Task: estimate the DFT (LDA) result for Ta3Nb2Ru5 (P4/mmm) (-2% biaxial strain in the (110) plane).
Answer: computed electronic band gap 0.0 eV

Q: What does DFT-PBE give for Mg$_3$Au$_3$GaSb (R3m)?
A: The computed electronic band gap is 0.0 eV.

Q: What does rev-vdW-DF2 give for GaN5O14 (I-4) (+4.5% biaxial strain in the (001) plane)?
A: The computed electronic band gap is 1.3 eV.

Measurements on unstrained Al (phase not stated) find a band gap of 0 eV (a metal, no gap).
Task: estimate the DFT-PBEsol result for dhcp Al (P63/mmc) (+2% biaxial strain in the (0001) plane).
Answer: computed electronic band gap 0.0 eV

Experiment gives unstrained NiPS3 (C2/m) a band gap of 1.6 eV.
Q: What does PBE+D3(BJ) give for NiPS3 (C2/m) (+1% biaxial strain in the (001) plane, other dimensions held)?
A: The computed electronic band gap is 0.5 eV.

Task: estimate the GLLB-SC result for Sb2Se2Te (R-3m) (+3% biaxial strain in the (0001) plane).
Answer: computed electronic band gap 0.4 eV

Task: estimate the DFT-PBE result for FeCoPdNi (Pmm2) (lattice fixed to that of FePtPdNi).
Answer: computed electronic band gap 0.0 eV

Q: What does DFT-HSE06 give for GeSi2N4 (Cc)?
A: The computed electronic band gap is 4.9 eV.

Task: estimate the rSCAN result for a freestanding sheet of HfZrSn$_2$Se$_8$ (biaxial in-plane strain ε = +1.5%).
Answer: computed electronic band gap 0.0 eV

Task: estimate the revTPSS result for CdSiN2 (P-6m2).
Answer: computed electronic band gap 0.0 eV

As measured, Sn3N4 (γ, spinel, Fd-3m) has a band gap of 1.6 eV (direct, approximate).
Task: estimate the HSE06@PBE result for β-Sn$_3$N$_4$.
Answer: computed electronic band gap 1.3 eV

Task: estimate the DFT-PBE result for NbCr3C4 (Pmmm) (on the lattice of VCr3C4).
Answer: computed electronic band gap 0.0 eV

Task: estimate the DFT-PBEsol result for InGa$_2$ScN$_4$ (P3m1) (+1% strain along the [0001] axis, no transverse cell relaxation).
Answer: computed electronic band gap 1.1 eV

Task: estimate the rSCAN result for CaZn2 (P6/mmm).
Answer: computed electronic band gap 0.0 eV

Q: What does HSE06@PBE give for SrC$_2$N$_2$Se$_2$ (C2/c) (-1.2% uniaxial deformation along [001])?
A: The computed electronic band gap is 4.3 eV.

Q: What does PBE0@PBE give for LiNbCl6 (R-3)?
A: The computed electronic band gap is 4.4 eV.

Q: What does PBE0 give for Pb$_4$S$_3$Se (R-3m) (-1.6% uniaxial deformation along [0001])?
A: The computed electronic band gap is 1.3 eV.

Q: What does DFT-PBE give for RbKLa$_2$Se$_4$ (C2/m) (lattice fixed to that of RbKLa$_2$Te$_4$)?
A: The computed electronic band gap is 2.5 eV.

Task: estimate the DFT (LDA) result for SnGeSe$_2$ (Pmn2$_1$).
Answer: computed electronic band gap 0.3 eV

Q: What does DFT-PBEsol give for Sn$_4$S$_7$Se (R3m) (+3.6% (0001) biaxial strain, out-of-plane dimension fixed)?
A: The computed electronic band gap is 0.8 eV.

Task: estimate the DFT-PBE result for Zr3VN (Cmcm).
Answer: computed electronic band gap 0.0 eV

Q: What does DFT-PBE give for PdCo$_2$RuGe$_2$ (P-6m2) (at p = 10 GPa)?
A: The computed electronic band gap is 0.0 eV.

Q: What does DFT-PBE give for HgCdSe$_2$ (P3m1)?
A: The computed electronic band gap is 0.0 eV.

Task: estimate the DFT-r2SCAN result for CaIn$_2$C$_2$ (P2/m) (lattice fixed to that of CaGa$_2$C$_2$).
Answer: computed electronic band gap 0.0 eV

Task: estimate the HSE06@PBE result for LiNbO3-type ZnGeO$_3$ ((0001) biaxial strain, ε = +2%).
Answer: computed electronic band gap 3.2 eV

Task: estimate the DFT-PBE result for GeSiC$_2$ (P-6m2) (+1% strain along the [0001] axis, no transverse cell relaxation).
Answer: computed electronic band gap 1.4 eV

As measured, SiC (2H, P63mc) has a band gap of 3.3 eV.
Task: estimate the HSE06@PBE result for 19H-SiC (P3m1).
Answer: computed electronic band gap 2.9 eV

Task: estimate the PW91 result for a freestanding sheet of Zn$_2$PI.
Answer: computed electronic band gap 1.2 eV

Task: estimate the DFT-HSE06 result for SnSi$_7$ (Cm) (lattice fixed to that of GeSi$_7$) (remark: doubtful: the step to a band edge, which was taken from another method's bands, may not hold here).
Answer: computed electronic band gap 0.6 eV

Task: estimate the DFT-r2SCAN result for MoAl$_5$ (P6$_3$22) (-1% uniaxial deformation along [0001]).
Answer: computed electronic band gap 0.0 eV

As measured, unstrained BaTiO3 (Pm-3m) has a band gap of 3.41 eV (thermal gap from high-temperature equilibrium conductivity (above 600 C), conductivity minimum vs PO2).
Task: estimate the GW (G₀W₀@PBE) result for cubic BaTiO$_3$ (Pm-3m) (-3.6% uniaxial deformation along [111]).
Answer: computed electronic band gap 2.9 eV

Task: estimate the DFT-HSE06 result for GaSc$_2$AlN$_4$ (I4/mmm) (at p = 6 GPa).
Answer: computed electronic band gap 1.7 eV